With HSE12s+SOC, we obtain for C6H8Cl2N2Pt [P2/c] a calculated direct band gap of 3.295 eV.

With r²SCAN+D4, we obtain for CS2 [Cmce] (at 4 GPa) a calculated direct band gap of 2.459 eV.

With r²SCAN, we obtain for BaAg2HfTeS2Se [P1] a calculated direct band gap of 2.029 eV.

Calculations on Ti2Sn3S4Se6 [P3m1] (at the lattice parameters of Hf2Sn3S4Se6) with HSE06+D3(BJ) yield a calculated direct band gap of 0.643 eV.

Calculations on CH3F [P2_1/c] with evGW0@r²SCAN yield a calculated direct band gap of 12.12 eV.

With HSE, we obtain for CdNb2O6 [C2/m] (-3.6% biaxial strain in the (001) plane) a calculated direct band gap of 4.925 eV and an optical transition energy (median) of 9.197 eV.

With DD-r²SCANH, we obtain for KYO2 [P6_3/mmc] a calculated direct band gap of 7.065 eV.

With GGA-PBEsol, we obtain for MgSnN2 [Cm] a calculated direct band gap of 0.507 eV. Experimentally, MgSnN2 (alloy, Fm-3m) has a band gap of 2.3 eV.

With N12-SX, we obtain for CaSnO3 [P4/mbm] a calculated direct band gap of 4.361 eV and an optical transition energy (median) of 10.61 eV.

With DFT-LDA, we obtain for Al8As7Sb [R3] a calculated direct band gap of 0.150 eV.

With HSE06@PBE, we obtain for Ba2ZnB2O6 [R-3m] a calculated direct band gap of 5.553 eV.

Calculations on Pb3CdSSe3 [P4mm] with rSCAN (remark: doubtful: the gap is so narrow that the bands may be crossed or inverted) yield a calculated direct band gap of 0.576 eV.